Simulation summary

Compound, Symmetry, Case, Method, Result, experiment
Tl3LuB, No. 221, -, r2SCAN, magnetic moment per atom 0.00 μB per atom, -
CdAgSi3As5, No. 1, -, HSE06, calculated bandgap 1.14 eV, -
Cu2Li10O7, No. 119, -, r2SCAN, atomic volume 8.5 Å^3/atom, -
Lu2CdS4, Fd-3m, -, r2SCAN, atomic volume 24.2 Å^3/atom, volume 23.41 Å³/atom (diffraction)
CuAl2-type Mo2B, -, NSP calculation, r2SCAN, calculated bandgap 0.00 eV, "Mo2B (I4/mcm): band gap 0 eV (a metal, no gap)"
Na2Co2Al2O7, P-31m, -, r2SCAN, atomic volume 10.2 Å^3/atom, -
RbCs3Te, No. 221, -, PBE, density 2.35 g/cm³; E_hull (compound itself excluded from the hull) 78 meV per atom; cohesive energy (E_coh) 1.62 eV per atom; DOS at EF 0.23 per eV per atom, -
MnSc2S4, Fd-3m, "double counting: following, kelvin: 600", PBEsol+DMFT at 600 K, relative spectral weight of the magnetic ions at the poorer edge of that gap 2 %, -
AlSrLiF6, No. 149, -, r2SCAN0, calculated minimum direct band gap 11.14 eV; density 3.48 g/cm³; E_hull (compound itself excluded from the hull) -4 meV per atom, "AlSrLiF6 (P-31c): optical gap 10.4 eV (optical absorption edge); AlSrLiF6 (trigonal, P-31c): density 3.45 g/cm³ (300 K)"
TlCrS2, R3m, -, r2SCAN+rVV10, calculated bandgap 0.14 eV, -
FeCoO3, No. 33, -, r2SCAN, heat of formation -1.40 eV per atom, -
Ca3BaAs2O, No. 107, -, r2SCAN, clamped-ion permittivity ε∞ computed with the r2SCAN functional 7.19, -
LaAgAu, Imm2, -, r2SCAN, atomic volume 24.2 Å^3/atom, -
Rb2Si3Cl14, No. 111, -, r2SCAN+rVV10, atomic volume 34.8 Å^3/atom, -
FeLiF4, No. 113, -, r2SCAN+U, heat of formation -2.82 eV per atom, -
Be2NiB, No. 62, -, PBE, calculated bandgap 0.00 eV, -
FeBe3RbF9, No. 174, element: Fe, PBEsol+U+V (U and V by linear response), maximum local magnetic moment (PBEsol+U+V) 3.46 μ_B, -
Bi2Tl3O4I3, No. 123, -, r2SCAN+rVV10, density 8.59 g/cm³; E_hull (compound itself excluded from the hull) 20 meV per atom; cohesive energy (E_coh) 3.30 eV per atom, -
Mn2CsF6, No. 227, -, r2SCAN+U, largest site-resolved magnetic moment 3.87 μ_B; magnetisation μ0M 0.71 T; absolute value of the spin polarization at EF 100 %; energy change from FM to the most stable non-FM ordering 18 meV per magnetic atom, -
V6CrLiO8, No. 12, -, r2SCAN+U, largest site-resolved magnetic moment 2.38 μ_B; magnetisation μ0M 0.00 T; energy change from FM to the most stable non-FM ordering -346 meV per magnetic atom, -
MoAlCa2O6, No. 14, -, r2SCAN+U, heat of formation -2.98 eV per atom, -
Ba2NH, R-3m, -, PBE, density 4.96 g/cm³; E_hull (compound itself excluded from the hull) -12 meV per atom; cohesive energy (E_coh) 3.34 eV per atom, -
NiI2Br2, No. 12, -, r2SCAN+rVV10, atomic volume 28.5 Å^3/atom, -
HgCd2I6, I-42m, -, r2SCAN, heat of formation -0.59 eV per atom, -